With MS-PBEl, we obtain for Zr$_{2}$LiAu (P4/mmm, no. 123) a mean atomic volume of 18.8 A^3/atom. Calculations on Ca$_{2}$Sc$_{2}$O$_{5}$ (C2/m, no. 12) with MACE-MPA-0 (machine-learned potential) yield a bulk modulus K of 129 GPa. With rVV10, we obtain for Al2AsPSe8 (C2) a computed minimum direct energy gap of 0.606 eV. With r2SCAN, we obtain for NaKAuAs (Ama2, no. 40) a ΔE$_{f}$ of -0.58 eV per atom. Calculations on ordered In$_{0.2}$Al$_{0.8}$Sb (I-4, no. 82) with PBEsol yield a m$_{h}$* (harmonic average over directions) of 0.149 m0, a shear modulus (VRH average) of 27.22 GPa, a VRH Young's modulus of 69.43 GPa, an elastic stiffness coefficient c$_{11}$ of 82.26 GPa and an elastic stiffness coefficient c$_{12}$ of 33.09 GPa. Calculations on SiSn (R-3m) (-0.5% uniaxial strain along [0001]) with HSE06 yield a density of electronic states g(E) within roughly 0.2 eV on either side of the Fermi level of 0.104 states/eV per atom. With HSE06, we obtain for Li$_{7}$TaO$_{6}$ (R3, no. 146) (-2.4% uniaxial strain along [0001]) a computed bandgap of 6.08 eV. With PBEsol+D3(BJ), we obtain for AgCu$_{2}$GaS$_{4}$ (I-42m, no. 121) a mean atomic volume of 18.2 A^3/atom. Calculations on Y$_{2}$IrSi (Amm2, no. 38) (+1% uniaxial strain along [001]) with r2SCAN yield a maximum first-shell bond length around iridium of 2.465 Å and a strain averaged over the two transverse directions of -0.347 %. Calculations on Mo$_{6}$IrPt (Pm-3, no. 200) with r2SCAN yield a volumetric mass density of 12.92 g/cc, an average nearest-neighbor distance of 2.552 Å, a unit-cell edge length a of 4.983 Å, a mean bond length at the Ir site for 12-fold coordination of 2.782 Å and a mean bond length at the Pt site for 12-fold coordination of 2.789 Å. With r2SCAN, we obtain for Zr$_{3}$Pd$_{4}$Sb$_{4}$ (I-42m, no. 121) a computed bandgap of 0.82 eV. With PBEsol, we obtain for InAl$_{2}$GaBAs$_{5}$ (Cm, no. 8) (+3% biaxial strain in the (001) plane, other dimensions held) (remark: without LO-TO splitting) a highest optical phonon frequency at Γ of 558 cm-1. With PBEsol, we obtain for Cu$_{3}$In$_{2}$ScO$_{6}$ (C2/m, no. 12) a minimum optical phonon frequency ω$_{min}$ at the Γ point (imaginary modes negative) of 58.56 cm-1. With r²SCAN+rVV10, we obtain for Mg$_{3}$Hf$_{2}$ZrNi$_{6}$ (Immm, no. 71) a density of electronic states g(E) within roughly 0.4 eV on either side of the Fermi level of 0.670 states/eV per atom and a MgZrNi$_{2}$–MgHfNi$_{2}$ mixing energy (Fm-3m endmembers as reference) of 0.588 meV/atom. Calculations on Cd$_{6}$TeS$_{4}$Se (Cm, no. 8) with r2SCAN yield a computed bandgap of 1.39 eV. With r2SCAN, we obtain for ordered Ba$_{0.5}$Sr$_{0.5}$ZrO$_{3}$ (Imm2, no. 44) (remark: without LO-TO splitting) a highest optical phonon frequency at Γ of 793 cm-1. Calculations on Ti5Te (C2/m) with r²SCAN+SOC yield a density of electronic states g(E) within roughly 0.2 eV on either side of the Fermi level of 0.958 states/eV per atom. Calculations on YCo$_{2}$P$_{2}$ (I4/mmm, no. 139) (-0.8% biaxial strain in the (100) plane) with vdW-DF-cx yield a net spin moment of 0.26 μB/atom. Calculations on ScZrTaO6 (P42nm) (-2.4% biaxial strain in the (001) plane) with HSE06 yield a computed bandgap of 5.10 eV. With r2SCAN, we obtain for ordered Ta$_{0.5}$Nb$_{0.5}$Ti$_{0.5}$Hf$_{1.5}$Si$_{2}$ (Pm, no. 6) a density of electronic states g(E) within roughly 0.4 eV on either side of the Fermi level of 0.479 states/eV per atom, a maximum zone-centre phonon frequency ω$_{max}$ of the modelled cell of 458.3 cm-1 and a TaTiNb$_{4}$Si$_{4}$–TaTiHf$_{4}$Si$_{4}$ mixing energy (P4/m endmembers as reference) of -2.697 meV/atom. Calculations on Cd$_{2}$HgS$_{2}$Te (P3m1, no. 156) with PBEsol (remark: without LO-TO splitting) yield a highest optical phonon frequency at Γ of 284 cm-1. With PBEsol, we obtain for InSnSb (P6$_{3}$mc, no. 186) (+2.4% uniaxial strain along [0001]) a minimum optical phonon frequency ω$_{min}$ at the Γ point (imaginary modes negative) of 46.70 cm-1. Calculations on Na2CdSTe (P3m1) with MACE-MPA-0 (machine-learned potential) yield a minimum optical phonon frequency ω$_{min}$ at the Γ point (imaginary modes negative) of 67.92 cm-1. With vdW-DF-cx, we obtain for Li4HCl2Br (P2/m) a ΔE$_{f}$ of -1.63 eV per atom. With vdW-DF3-opt2, we obtain for alpha-CO (P213) (at 1 GPa) a minimum optical phonon frequency ω$_{min}$ at the Γ point (imaginary modes negative) of 51.22 cm-1. With r2SCAN, we obtain for MgCN$_{2}$ (magnesium cyanamide) (R-3m, no. 166) (at 8 GPa) a m$_{h}$* (harmonic average over directions) of 1.095 m0. With PET-MAD-S 1.6 (machine-learned potential), we obtain for ordered NbAs$_{0.25}$P$_{0.75}$ (Pmm2, no. 25) a shear modulus (VRH average) of 97.00 GPa, a VRH Young's modulus of 243.8 GPa, a VRH Poisson's ratio of 0.257, an isotropic aggregate V$_{P}$ of 6.582 km s⁻¹, a transverse acoustic velocity v$_{T}$ in polycrystalline form of 3.767 km s⁻¹ and a Θ$_{D}$ (elastic) of 490.6 K. Calculations on Y$_{2}$AlSi$_{2}$ (Immm, no. 71) (-0.5% biaxial strain in the (001) plane) with HSE06 yield a density of electronic states g(E) within roughly 0.2 eV on either side of the Fermi level of 0.365 states/eV per atom, an E$_{strain}$ of 0.520 meV/atom and an average in-plane stress (σ$_{xx}$ + σ$_{yy}$)/2 (tensile > 0) of -0.882 GPa. Calculations on Rb$_{2}$SeBr$_{4}$ (I4/mmm, no. 139) with SevenNet-l3i5 (machine-learned potential) yield an elastic stiffness coefficient c$_{44}$ of 3.33 GPa, a VRH Poisson's ratio of 0.262, an isotropic aggregate V$_{P}$ of 1.905 km s⁻¹, a transverse acoustic velocity v$_{T}$ in polycrystalline form of 1.083 km s⁻¹ and a Θ$_{D}$ (elastic) of 103.5 K. In the lab, unstrained Pb2ScNbO6 (alloy, Pm-3m) shows a band gap of 3.2 eV (optical absorption edge). With r²SCAN+rVV10, we obtain for Pb2ScNbO6 (P4/mmm) (on the lattice of Pb2AlNbO6) a computed minimum direct energy gap of 1.432 eV. In experiments on BaSnO3 (Pm-3m), the volume is 13.87 Å³/atom (diffraction). Calculations on BaSnO3 (C2/m) with rVV10 yield a mean atomic volume of 17.2 A^3/atom. Calculations on TiNb3Ru (R3m) with rev-vdW-DF2 yield a density of electronic states g(E) within roughly 0.4 eV on either side of the Fermi level of 0.922 states/eV per atom and a Ti$_{4}$Ru–Nb$_{4}$Ru mixing energy (R-3m endmembers as reference) of 22.58 meV/atom.